We ran GFN1-xTB (tight binding) on Cu3AgBr4 [P-43m] and found that its longitudinal speed of sound in a polycrystal is 3.481 km/s, its transverse speed of sound in a polycrystal is 1.356 km/s and its elastic Debye temperature is 154.3 K.

We ran AM05 on cubic perovskite CsCdBr3 and found that its volume is 34.4 Å³ per atom. Measurements on CsCdBr3 (Pm-3m) find a volume of 30.28 Å³/atom (diffraction).

When MoMn [Cmmm] is calculated with DFT-PBE (remark: doubtful: it includes the strain energy of another functional's geometry), the energy of formation is 0.14 eV per atom.

We ran PW91 on the (110) surface of galena (PbS) [Fm-3m] (film 18.8 angstroms in thickness) (remark: doubtful: the gap is so narrow that the bands may be crossed or inverted) and found that its calculated smallest direct gap is 0.128 eV. Measurements on bulk PbS (rocksalt, Fm-3m) find a smallest direct gap of 0.41 eV (300 K, direct).

When a sheet of Fe2PBr [P4mm] (1-layer-thick film) is calculated with PBE+D3(BJ), the mean distance to the nearest neighbour is 2.370 Å, the height between the outermost atoms is 3.395 Å and the lattice constant a is 3.504 Å.

We ran DFT-PBEsol on LaSi2TaO8 [I-4m2] and found that its bulk modulus is 195 GPa.

When the (100) surface of VNbO4 [I-4m2] (film 3.9 angstroms in thickness) is calculated with DFT-PBE, the calculated band gap is 0.00 eV.

When Pt3SiGe [Cmcm] is calculated with PW91, the calculated band gap is 0.00 eV.

We ran PBE+D3(BJ) on a sheet of BiSbS2I2 [Pmc2_1] (layer count 2) and found that its ionization potential is 6.20 eV.

We ran MACE-MPA-0 (machine-learned potential) on HfSc5FeSb2 [Amm2] and found that its shear modulus (Hill average) is 41.44 GPa, its Young's modulus (Hill average) is 105.4 GPa, its highest zone-centre vibration of the computed cell is 217.2 cm⁻¹, its energy of mixing from Sc6FeSb2 and Hf6FeSb2 in the P-62m structure is 27.81 meV/atom, its Poisson's ratio (Hill average) is 0.272 and its longitudinal speed of sound in a polycrystal is 4.703 km/s.

When Zn on the Si site (Zn_Si) in VSi2 [P3_112] (1 out of 18) is calculated with DFT (r2SCAN), the substitution energy is 0.97 eV.

We ran hybrid DFT (HSE06) on the (100) surface of HfSiO4 [P-42_1m] (film 6.7 angstroms in thickness) and found that its electron affinity is 3.83 eV.

We ran DFT-PBE on N on the C site (N_C) in orthorhombic Co2C (+3.6% equibiaxial strain parallel to (001), N doping level 25%) (remark: doubtful) and found that its density of states within about 0.4 eV of the Fermi level is 0.995 states/eV per atom.

We ran hybrid DFT (HSE06) on a sheet of monoclinic InSe [C2/m] (1-layer-thick film) and found that its calculated smallest direct gap is 2.798 eV. As measured, bulk InSe (layered) has a smallest direct gap of 1.42 eV (optical).

When the (110) surface of zinc-blende ZnSe [F-43m] (6.0 Å film) is calculated with HSE06@PBE, the calculated band gap is 2.92 eV. Experimentally, ZnSe (F-43m) has a band gap of 2.7 eV (p-type).

We ran WC on a neutral Pb monovacancy (V_Pb) (site 2 of 3) in PbSiC2 [P3m1] (supercell size: 36 atoms, reference: pure elements) (remark: doubtful: it includes the strain energy of another functional's geometry) and found that its defect formation energy is 3.33 eV.

We ran DFT-PBE on MgCdZn6O8 [Cm] and found that its mean electron mass is 0.15 electron masses.

We ran DFT-PBEsol on SiGe7 [P-43m] and found that its volume is 22.6 Å³ per atom.

We ran DFT-PBEsol on Hg substituting for Ga in InGaO3 [R32] (1 in 8) and found that its substitution energy is 5.49 eV.

We ran DFT (LDA) on ZnTiMoO6 [Cm] and found that its lattice constant a is 9.483 Å, its lattice constant b is 3.670 Å, its lattice constant c is 6.358 Å, its density is 5.008 g/cm³, its mean distance to the nearest neighbour is 1.811 Å and its β of the conventional cell is 113.9 °.

We ran PET-OMat-S+D3(BJ) (machine-learned potential) on a neutral Mo monovacancy (V_Mo) in WMoS4 [R3m] (supercell size: 24 atoms, reference: pure elements) and found that its defect formation energy is 6.60 eV.

When a neutral Ni vacancy in Cu7Ni [Fm-3m] (32-atom cell) is calculated with DFT-PBEsol, the density of states within about 0.4 eV of the Fermi level is 0.385 states/eV per atom.

When the (001) surface of rutile TiO2 [P4_2/mnm] (film 7.4 angstroms in thickness) is calculated with SevenNet-0 (machine-learned potential), the surface energy is 1.43 J/m². When TiO2 (rutile, P42/mnm) is measured, the mean surface energy is 2.2 J/m² (anhydrous surface).

We ran DFT-PBE on Si on the Bi site (Si_Bi) in a sheet of Bi2Te3 (25% Si-doped) and found that its work function is 4.89 eV.

When In4Se3S [Pm] is calculated with HSE06@PBE, the calculated band gap is 1.15 eV.

We ran PET-MAD-S 1.6 (machine-learned potential) on TaNbW2Si8 [P-1] and found that its volume is 13.9 Å³ per atom.

We ran DFT (r2SCAN) on Mg4Zn2CdO7 [C2/m] and found that its volume is 10.0 Å³ per atom.

When the (10-10) surface of VMoN2 [P-3m1] (4.8 Å film) is calculated with DFT-PBEsol, the work function is 4.65 eV.

We ran DFT (LDA) on PbCdTe2 [R-3m] (remark: doubtful) and found that its density of states within about 0.2 eV of the Fermi level is 0.179 states/eV per atom.

When the (11-20) surface of AlGaAs2 [P3m1] (8.0 Å film) is calculated with HSE06@PBE, the ionization potential is 5.72 eV.

When the (100) surface of MgSiO3 [C2/m] (film 5.2 angstroms in thickness) is calculated with DFT-PBE, the ionization potential is 6.33 eV.

We ran DFT-PBE on the (001) surface of Ta4InTe4Se4 [F-43m] (film 11.2 angstroms in thickness) and found that its surface energy is 0.18 J/m².